compound	symmetry	system	theory	remark	result	observed
In2GaP2Sb	No. 119	-	PET-MAD-S 1.6+D3(BJ) (machine-learned potential)	-	lowest optical phonon at the zone centre (negative if imaginary) 43.60 cm⁻¹	-
Sc3Pt2Al(100) slab	No. 71	film thickness 7.1 Å	DFT (LDA)	-	work function 3.66 eV	-
CaPd2Au4	I4/mmm	(101) surface, 4.2 Å film	r2SCAN+SOC	-	calculated band gap 0.00 eV	-
ordered Na0.5Li0.5BeP	No. 164	-	MS1	-	mean electron effective mass 0.43 m_e	-
TiVWSi6	P2	neutral Ti vacancy, 36-atom cell, from the pure elements	TM	doubtful: it includes the strain energy of another functional's geometry	formation energy 3.81 eV	-
Ba5Ga5Si	P-6m2	neutral Si-on-Ga antisite (4-fold site), 33-atom cell	r2SCAN+SOC	-	density of states within about 0.4 eV of the Fermi level 0.344 states/eV per atom	-
L12 PtNi3(311) slab	No. 221	film thickness 6.5 Å	HISS	-	calculated band gap 0.00 eV	-
CdHg4Te5	Imm2	(010) surface, 11.5 Å film	hybrid DFT (HSE06)	-	calculated band gap 1.31 eV	bulk CdHg4Te5 (alloy, F-43m): band gap = 0.15 eV (295 K, standard empirical value)
Ti2NbSb(110) slab	No. 123	film thickness 9.7 Å	hybrid DFT (HSE06)	doubtful: it includes the strain energy of another functional's geometry	surface energy 1.53 J/m2	-
CsAgCl2	-	thin film exposing the (001) face, roughly 11 Å in thickness, outermost Ag sites occupied by Au	optB88-vdW	-	electron affinity 3.86 eV	-
ordered SnS1.5Se0.5	No. 2	ultrathin sheet, N = 2 layers	DFT (LDA)	-	ionization energy 6.66 eV	-
Zr3Zn2O(001) slab	No. 213	film thickness 7.2 Å	DFT (r2SCAN)	-	calculated band gap 0.00 eV	-